Calculated properties

Q: What does DFT-LDA give for TiWNiAl (F-43m, cubic)?
A: The average volume per atom is 13.6 Å³ per atom.

Q: What does r²SCAN give for SrAsH (P2_1/m, monoclinic) (-0.8% (010) biaxial strain)?
A: The average volume per atom is 22.1 Å³ per atom.

Task: estimate the PET-OMAD-S (machine-learned potential) result for Sn2CGe (I-42d, tetragonal).
Answer: average volume per atom 21.3 Å³ per atom

Task: estimate the AM05 result for CaAu2SiSTe3 (Cm, monoclinic).
Answer: average volume per atom 27.9 Å³ per atom

Q: What does DFT-LDA give for KScC2O6 (R-3)?
A: The average volume per atom is 12.0 Å³ per atom.

Task: estimate the r²SCAN result for Tl3VO4 (Imm2).
Answer: average volume per atom 19.7 Å³ per atom

In experiments on unstrained ZnO (P63mc), the volume is 11.90 Å³/atom (293 K, diffraction).
Q: What does DFT-LDA give for wurtzite zinc monoxide (P6_3mc, hexagonal) (-1.2% (10-10) biaxial strain)?
A: The average volume per atom is 11.4 Å³ per atom.

Task: estimate the r2SCAN+D3(BJ) result for PbBeZn2S4 (P3m1, trigonal).
Answer: average volume per atom 20.7 Å³ per atom

Q: What does HSEsol give for TaNb2Au6In3 (Cmmm, orthorhombic)?
A: The average volume per atom is 17.9 Å³ per atom.

Q: What does r²SCAN give for FrRb3Te2 (P-4m2, tetragonal)?
A: The average volume per atom is 55.1 Å³ per atom.

Task: estimate the MACE-MPA-0 (machine-learned potential) result for Cu3Pt (Pm-3m, cubic).
Answer: average volume per atom 13.0 Å³ per atom

Q: What does r²SCAN give for MgCu2SiOTe3 (Cm, monoclinic)?
A: The average volume per atom is 22.5 Å³ per atom.

Task: estimate the GGA-PBEsol result for BaTa2As2O11 (R-3m, rhombohedral) (-1.2% (11-20) biaxial strain).
Answer: average volume per atom 15.2 Å³ per atom

In the lab, SiO2 (P41212) shows a volume of 14.11 Å³/atom (10 K, diffraction).
Task: estimate the CHGNet 0.3.0 (machine-learned potential) result for alpha-cristobalite SiO2 (P41212).
Answer: average volume per atom 15.5 Å³ per atom

Q: What does rev-vdW-DF2 give for ZrTa2Nb3 (P4/mmm)?
A: The average volume per atom is 18.6 Å³ per atom.

When NbSe2Br2 (C2/m) is measured, the volume is 25.58 Å³/atom (293 K, diffraction).
Q: What does r2SCAN+D3(BJ)-ATM+SOC give for NbSe2Br2 (C2/m, monoclinic)?
A: The average volume per atom is 26.0 Å³ per atom.

Q: What does GGA-PBEsol give for Ag5Cu (Pmmm, orthorhombic)?
A: The average volume per atom is 15.8 Å³ per atom.

In the lab, unstrained ZnS (16-layer polytype, P63mc) shows a volume of 19.78 Å³/atom (diffraction).
Task: estimate the PET-OMAD-S (machine-learned potential) result for zinc monosulfide (P6_3mc, hexagonal) (+0.5% uniaxial deformation along [1-100]).
Answer: average volume per atom 19.3 Å³ per atom

Task: estimate the PET-OMAD-S (machine-learned potential) result for lead disulfide (I4/mcm, tetragonal) (+2.4% uniaxial deformation along [100]).
Answer: average volume per atom 23.1 Å³ per atom

Task: estimate the r2SCAN+rVV10 result for PdAuAgIn (I-4m2, tetragonal).
Answer: average volume per atom 17.1 Å³ per atom

Experimentally, unstrained BeO (P42/mnm) has a volume of 6.97 Å³/atom (diffraction).
Task: estimate the r²SCAN result for BeO (P42/mnm) (-1% biaxial strain in the (110) plane).
Answer: average volume per atom 7.0 Å³ per atom

Q: What does HSE give for Pb2CdSn3Se6 (C2/m, monoclinic)?
A: The average volume per atom is 27.7 Å³ per atom.

Task: estimate the HISS result for Rb2NaNbSe4 (I-42m, tetragonal).
Answer: average volume per atom 32.5 Å³ per atom

Task: estimate the HSE06+D3 result for C2INO (P-1, triclinic) (at 2 gigapascals).
Answer: average volume per atom 18.6 Å³ per atom

Q: What does r2SCAN+D3(BJ) give for MgScWO4 (Imma, orthorhombic)?
A: The average volume per atom is 11.3 Å³ per atom.

Task: estimate the SevenNet-l3i5 (machine-learned potential) result for Mn3Mg2STe4 (R3m, rhombohedral) (remark: not the ground state).
Answer: average volume per atom 30.7 Å³ per atom

Q: What does Stillinger-Weber (force field) give for HgCd3STe3 (Amm2, orthorhombic)?
A: The average volume per atom is 31.5 Å³ per atom.

Experiment gives LiAlO2 (P41212) a volume of 10.43 Å³/atom (345 K, diffraction).
Task: estimate the GGA-PBEsol result for lithium aluminium oxide (R-3m, rhombohedral).
Answer: average volume per atom 9.8 Å³ per atom

Q: What does GGA-PBEsol give for CsCuS (P6_3/mmc, hexagonal)?
A: The average volume per atom is 24.1 Å³ per atom.

Q: What does OFR2 give for ZrLiSi (P-6m2, hexagonal)?
A: The average volume per atom is 15.9 Å³ per atom.

Q: What does r²SCAN give for K2SeSO8 (P1, triclinic)?
A: The average volume per atom is 16.2 Å³ per atom.

Task: estimate the rVV10 result for ZrTiBr8 (P2, monoclinic).
Answer: average volume per atom 30.9 Å³ per atom